First-principles data

| formula | symmetry | system | theory | remark | calculated VBM–CBM gap [eV] | expt. |
|---|---|---|---|---|---|---|
| NbO3 | P21/m | - | HSE06+D3(BJ) | - | 0.00 | - |
| orthorhombic ZrPdSi | Pnma, No. 62 | (001)-plane biaxial strain: +4.5%, cell clamped out of plane | r2SCAN+D3(BJ) | - | 0.00 | - |
| tetragonal Cs2FeBrF6 | I4/mmm, No. 139 | +2.4% [110] uniaxial strain | LDA+U | - | 0.78 | - |
| cubic ordered KTa0.5Nb0.5O3 | Fm-3m, No. 225 | - | DD-r2SCANH | - | 3.71 | KTa0.5Nb0.5O3 (alloy): band gap = 3.6 eV |
| BaZn2Si | Cmcm | - | r2SCAN+SOC | - | 0.00 | - |
| rhombohedral ordered Mg0.5Zn0.5S0.25Te0.75 | R3m, No. 160 | - | DSH | - | 2.02 | - |
| tetragonal PtPdAgGa | P4mm, No. 99 | - | HSE | - | 0.00 | - |
| alpha-quartz SiO2 | P3221, No. 154 | - | HSE06@PBE | - | 7.79 | band gap = 8.9 eV (hexagonal, direct) |
| HfNbS3Te | P3m1 | +0.75% uniaxial strain along [1-100] | HSE | - | 0.00 | - |
| tetragonal VAu5As | P4/mmm, No. 123 | with the lattice vectors of VPd5As | HSE12 | doubtful: the cell isn't fully relaxed | 0.00 | - |
| monoclinic ZrPt2Se6 | C2/m, No. 12 | +2.4% biaxial strain parallel to (001) | evGW0@PBEsol | - | 1.02 | - |
| GeBi2Sb2Se7 | P-3m1 | - | GW (G0W0@r2SCAN) | - | 0.51 | - |
| Ag2CuIn9 | C2/m | - | rev-vdW-DF2 | - | 0.00 | - |
| Cs2AuRhF6 | Fm-3m | - | HSE | - | 2.82 | - |
| Cd7Al | Fm-3m | - | HSE | - | 0.00 | - |
| rhombohedral Y3ScO6 | R-3, No. 148 | +1.5% [0001] uniaxial strain | HSE | - | 6.14 | - |
| orthorhombic Cu2GeTe3 | Imm2, No. 44 | pressurized to 2 GPa | mBEEF | - | 0.00 | - |
| monoclinic FeNi2Se4 | C2/m, No. 12 | 120° magnetic spiral | GGA-PBEsol | - | 0.00 | FeNi2Se4 (C2/m): band gap = 0 eV (metallic, no gap) |
| hexagonal Ta2MoS4Se2 | P-6m2, No. 187 | -3% biaxial strain parallel to (0001) | HSE | - | 0.00 | - |
| orthorhombic ordered Cd0.5Zn0.5Se | Pmc21, No. 26 | - | revPBE0 | - | 2.59 | Cd0.5Zn0.5Se (alloy, F-43m): band gap = 2.1 eV (experimental value quoted from Adachi's 2009 compilation) |
| cubic MoS2 | Pa-3, No. 205 | pressurized to 2 GPa | HSEsol | - | 0.00 | - |
| monoclinic VHg | P21/m, No. 11 | - | AM05 | - | 0.00 | - |
| monoclinic FeSi | P21/c, No. 14 | - | DFT-LDA | - | 0.00 | FeSi (cubic, P213): band gap = 0.06 eV (approximate, below 100 K; gap closes at higher temperature) |
| In2Al2SbAs3 | P3m1 | - | HSE | - | 0.81 | - |